Simulation summary

As measured, undoped CaSnN2 (R-3m) has a band gap of 2.3 eV (UV-vis diffuse reflectance). According to PBEsol+D3(BJ), Li_i[0] in CaSnN2 (R-3m) (28 atoms per supercell) has a calculated largest energy gap near the Fermi level of 1.586 eV and a calculated highest occupied to lowest unoccupied eigenvalue gap of 0.000 eV. According to HSE06+D3, Br_S in orthorhombic silicon(IV) sulfide (site fraction 1/32) has a calculated largest energy gap near the Fermi level of 2.765 eV, a calculated highest occupied to lowest unoccupied eigenvalue gap of 1.019 eV, a total spin magnetic moment of the cell of 1 Bohr magnetons and a largest on-site spin moment of 0.152 Bohr magnetons. According to HSE, Ga_Al[0] (site 1 of 2) in In3GaAl2P6 (Pm) (24 atoms per supercell) has a calculated largest energy gap near the Fermi level of 2.192 eV and a calculated highest occupied to lowest unoccupied eigenvalue gap of 2.192 eV. Experiment gives undoped CdP2 (phase not stated) a band gap of 2.02 eV. At the GW (G0W0 from r2SCAN) level, Cu_P (site 1 of 2) in alpha-cadmium diphosphide (site fraction 1/16) shows a calculated largest energy gap near the Fermi level of 1.456 eV and a calculated highest occupied to lowest unoccupied eigenvalue gap of 1.456 eV. As measured, undoped GdAlO3 (Pnma) has an optical gap of 7.08 eV (host exciton energy). At the HSE level, Dy_Gd in gadolinium orthoaluminate perovskite (Pnma) (25% Dy-doped) (remark: doubtful) shows a calculated largest energy gap near the Fermi level of 6.120 eV. According to r2SCAN+rVV10, scheelite-type zirconium orthogermanate has a calculated largest energy gap near the Fermi level of 4.614 eV and a calculated highest occupied to lowest unoccupied eigenvalue gap of 4.614 eV. According to r²SCAN, K_Gd in gadolinium orthotantalate (P2/c) (site fraction 1/4) has a calculated largest energy gap near the Fermi level of 3.412 eV and a calculated highest occupied to lowest unoccupied eigenvalue gap of 0.000 eV. At the r²SCAN level, V_B[0] (site 1 of 2) in huntite-type ErAl3B4O12 (40 atoms per supercell) (remark: doubtful) shows a calculated largest energy gap near the Fermi level of 0.832 eV and a calculated highest occupied to lowest unoccupied eigenvalue gap of 0.742 eV. Measurements on undoped SnS (orthorhombic) find a band gap of 1.09 eV (indirect, bulk). At the HSE level, Se substituting for S in SnS (P21/m) (1 in 16) shows a calculated largest energy gap near the Fermi level of 0.667 eV and a calculated highest occupied to lowest unoccupied eigenvalue gap of 0.667 eV. At the DD-r2SCANH level, V_Al[0] in GaAlBN3 (Cc) (36 atoms per supercell) shows a calculated largest energy gap near the Fermi level of 2.515 eV, a total spin magnetic moment of the cell of 3 Bohr magnetons and a largest on-site spin moment of 0.604 Bohr magnetons. At the DFT-LDA level, ordered Ga0.5Al0.5Sb (R3m) shows a calculated largest energy gap near the Fermi level of 0.557 eV and a calculated highest occupied to lowest unoccupied eigenvalue gap of 0.557 eV. Experimentally, undoped ZnO (P63mc) has a band gap of 3.44 eV. According to HSE, Te substituting for Zn in wurtzite ZnO (P63mc) (1 in 18) has a calculated largest energy gap near the Fermi level of 1.243 eV and a calculated highest occupied to lowest unoccupied eigenvalue gap of 1.221 eV. According to HSE, V_Hg[0] in Cs2SnHg2Te4 (P-1) (36 atoms per supercell) (remark: doubtful: a reported test of magnetic order or of stability may not show what is said of it) has a calculated largest energy gap near the Fermi level of 0.769 eV and a calculated highest occupied to lowest unoccupied eigenvalue gap of 0.429 eV. At the r2SCAN+rVV10 level, Bi_Se (site 6 of 6) in InSe3 (P1) (8.33% Bi-doped) (remark: doubtful: the cells may differ in a second way, such as a distortion that only some of them made, so their differences needn't come from the stated change) shows a calculated largest energy gap near the Fermi level of 0.346 eV. At the HSE level, Rb3OI (Pm-3m) shows a calculated largest energy gap near the Fermi level of 1.709 eV and a calculated highest occupied to lowest unoccupied eigenvalue gap of 1.709 eV. At the r²SCAN level, Bi_Se (site 1 of 3) in Be2Zn5S4Se3 (R3m) (site fraction 1/9) (remark: doubtful: the moment doesn't fit the electron count, so bands are partly filled on this k-mesh) shows a calculated largest energy gap near the Fermi level of 1.059 eV and a calculated highest occupied to lowest unoccupied eigenvalue gap of 0.000 eV. According to DFT-LDA, cadmium carbodiimide (R-3m) has a calculated largest energy gap near the Fermi level of 2.195 eV and a calculated highest occupied to lowest unoccupied eigenvalue gap of 2.195 eV. According to DD-PBE0, V_Br[0] (next to 8 Br, 1 La, 1 Na and 2 Sr) in NaSrLaBr6 (P3) (27 atoms per supercell) has a calculated largest energy gap near the Fermi level of 4.345 eV, a total spin magnetic moment of the cell of 1 Bohr magnetons and a largest on-site spin moment of 0.325 Bohr magnetons. At the rVV10 level, Cd2Sn3ZnO6 (Cm) (remark: doubtful: it relaxed to a cell whose proportions differ from the given one's by over 8%) shows a calculated largest energy gap near the Fermi level of 0.415 eV and a calculated highest occupied to lowest unoccupied eigenvalue gap of 0.000 eV. At the HSE level, Cd2ZnSeTe2 (I-4m2) shows a calculated largest energy gap near the Fermi level of 1.490 eV and a calculated highest occupied to lowest unoccupied eigenvalue gap of 1.490 eV. According to HSE, Li substituting for Na (site 1 of 2) in Na2ZnO2 (P21/c) (1 in 16) has a calculated largest energy gap near the Fermi level of 3.103 eV and a calculated highest occupied to lowest unoccupied eigenvalue gap of 3.103 eV. According to HSEsol, Li7TaO6 (R3) has a calculated largest energy gap near the Fermi level of 6.063 eV and a calculated highest occupied to lowest unoccupied eigenvalue gap of 6.063 eV. At the SCAN0 level, Ge_Si[0] (next to 4 Sn) in Sn2Ge5Si5 (P-4m2) (48 atoms per supercell) shows a calculated largest energy gap near the Fermi level of 1.521 eV and a calculated highest occupied to lowest unoccupied eigenvalue gap of 1.521 eV. At the DD-RSH-CAM level, V_Pb[0] (site 1 of 3) in alamosite (lead(II) metasilicate) (60 atoms per supercell) shows a calculated largest energy gap near the Fermi level of 2.975 eV and a calculated highest occupied to lowest unoccupied eigenvalue gap of 2.139 eV. At the HSE level, a neutral O vacancy (3-fold site) in NaBiZr2O6 (C2/m) (30-atom cell) shows a calculated largest energy gap near the Fermi level of 2.452 eV and a calculated highest occupied to lowest unoccupied eigenvalue gap of 2.452 eV. According to r2SCAN+rVV10, wurtz-stannite Cu2MnSiS4 has a calculated largest energy gap near the Fermi level of 1.198 eV and a calculated highest occupied to lowest unoccupied eigenvalue gap of 1.198 eV. According to GW (G0W0 from r2SCAN), Ba2YB2O6Cl (P21/m) has a calculated largest energy gap near the Fermi level of 6.087 eV and a calculated highest occupied to lowest unoccupied eigenvalue gap of 6.087 eV. At the r2SCANh level, V_S[0] (site 2 of 3) in In2Ga2S3Se (R3m) (32 atoms per supercell) shows a calculated largest energy gap near the Fermi level of 1.129 eV and a calculated highest occupied to lowest unoccupied eigenvalue gap of 1.129 eV. As measured, undoped As2S3 (amorphous) has an optical gap of 2.5 eV (10 K). At the DFT-LDA level, Ge substituting for As (5-fold site) in As2S3 (Pnma) (12.5% Ge) shows a calculated largest energy gap near the Fermi level of 0.325 eV and a calculated highest occupied to lowest unoccupied eigenvalue gap of 0.000 eV. According to PBE0, La substituting for Y in BaYF5 (C2/c) (1 in 4) has a calculated largest energy gap near the Fermi level of 10.24 eV and a calculated highest occupied to lowest unoccupied eigenvalue gap of 10.24 eV. Measurements on undoped YVO4 (I41/amd) find a band gap of 3.8 eV. According to HSE, Se_O in scheelite-type yttrium vanadate (site fraction 1/16) has a calculated largest energy gap near the Fermi level of 2.460 eV and a calculated highest occupied to lowest unoccupied eigenvalue gap of 2.460 eV. At the r²SCAN level, V_Al[0] (site 2 of 3) in InAl3AsSb3 (P1) (32 atoms per supercell) shows a calculated largest energy gap near the Fermi level of 1.060 eV and a calculated highest occupied to lowest unoccupied eigenvalue gap of 0.000 eV.